formula & symmetry & case & theory & remark & result & experimental value \\
\hline
Ti3CN2 & Immm & - & DFT (PBEsol) & - & formation energy -1.6 eV/atom & - \\
WMo3S4Se4 & P3m1 & - & PBE+D3(BJ) & doubtful: the gap is so narrow that the bands may be inverted & hole mass (harmonic mean over directions) 1.168 m_e & - \\
TaFeLaNaO6 & F-43m, no. 216 & - & DFT (PBEsol) & - & volume 11 Å³/atom & - \\
MoCoNiSi3 & R3m & - & PET-OMAD-S (machine-learned potential) & - & volume 13 Å³/atom & - \\
SnTe & R-3m, no. 166 & - & rev-vdW-DF2 & - & density 6.097 g/cm³; mean distance to the nearest neighbour 2.967 Å; lattice constant a 4.347 Å; lattice constant c 24.59 Å; mean distance from the Sn site to its 6 nearest neighbours 3.143 Å & SnTe (rock salt, Fm-3m): density = 6410 kg/m³ (300 K) \\
InSc2N3 & P-3m1, no. 164 & - & DFT (PBE) & - & density 5.703 g/cm³; mean distance to the nearest neighbour 2.270 Å; lattice constant a 3.250 Å; lattice constant c 7.857 Å; mean distance from the In site to its 6 nearest neighbours 2.333 Å & - \\
Ta3CN2 & Amm2, no. 38 & - & DFT (PBEsol) & - & longest distance from N to its first shell of neighbours 2.172 Å & - \\
ordered HgS0.5Se0.5 & P3m1, no. 156 & (0001) in-plane biaxial strain of +1% & DFT (PBEsol) & - & lattice constant a 4.294 Å; lattice constant c 6.901 Å; density 7.718 g/cm³; mean distance to the nearest neighbour 2.589 Å; shortest distance from Se to its first shell of neighbours 2.646 Å; longest distance from Se to its first shell of neighbours 2.678 Å & - \\
GeSb2Se4 & - & ultrathin sheet & DFT-LDA & - & formation energy -0.2 eV/atom & - \\
Pb3SSeTe & P3m1, no. 156 & - & DFT-LDA & - & shear modulus (Hill average) 32.10 GPa; Young's modulus (Hill average) 81.44 GPa; elastic constant C11 100.6 GPa; elastic constant C12 30.62 GPa; elastic constant C13 46.18 GPa & - \\
CaSrO4 & I422 & - & r2SCAN meta-GGA & - & mean electron effective mass 0.77 m_e & - \\
FePd & Pm-3m, no. 221 & - & DFT (PBEsol) & not the ground state & net magnetic moment 1.7 μB/atom & FePd (disordered fcc, Fm-3m): saturation moment per atom = 1.5 μB (298 K, atomically disordered) \\
MoHfN2 & P-6m2, no. 187 & - & r2SCAN meta-GGA & - & bulk modulus 254 GPa & - \\
SnO2 & P6_3/mmc, no. 194 & - & MACE-MPA-0 (machine-learned potential) & - & volume 30 Å³/atom & SnO2 (P42/mnm): volume = 11.92 Å³/atom (diffraction) \\
NbCo2Ga & P4/mmm & - & RPBE & - & density of states within about 0.2 eV of the Fermi level 0.740 states/eV per atom; mean Fermi velocity 3.791 10⁵ m/s & - \\
Cu5Au3O4 & C2, no. 5 & - & PBEsol+U+D3(BJ) & - & hole mass (harmonic mean over directions) 0.418 m_e & - \\
GaAu2Gd2P & P-6m2, no. 187 & pressurized to 4 GPa & DFT (PBEsol) & - & change in volume -4.040 % & - \\
FeAg4SbO6 & C2/c, no. 15 & - & r2SCAN meta-GGA & - & largest spin moment on one atom 4.100 μB & - \\
BaFe2TiO6 & R3 & - & PET-OMat-S (machine-learned potential) & - & elastic constant C44 37.15 GPa; Poisson's ratio (Hill average) 0.319; longitudinal speed of sound in a polycrystal 6.299 km/s; transverse speed of sound in a polycrystal 3.250 km/s; elastic Debye temperature 469.0 K & - \\
TiNiLa2O6 & P4/mmm, no. 123 & - & DFT-LDA & - & net magnetic moment 0.0 μB/atom & - \\
Ge3Si11 & Imm2 & +3% uniaxial strain along [100] & r2SCAN meta-GGA & - & calculated smallest direct gap 0.384 eV & - \\
YAgO2 & P6_3/mmc, no. 194 & - & DFT (PBEsol) & - & static dielectric constant 11 & - \\
Hg6Si2O7 & - & ultrathin sheet, uniaxial strain of -2.4% parallel to the shortest primitive vector & DFT (PBE) & - & ionization energy 5.6 eV & - \\
ordered Sn0.25Ge0.125Si0.625 & Cm, no. 8 & +2% [100] uniaxial strain & PW91 & - & energy relative to the unstrained cell 3.028 meV/atom; uniaxial stress, positive in tension 1.967 GPa & - \\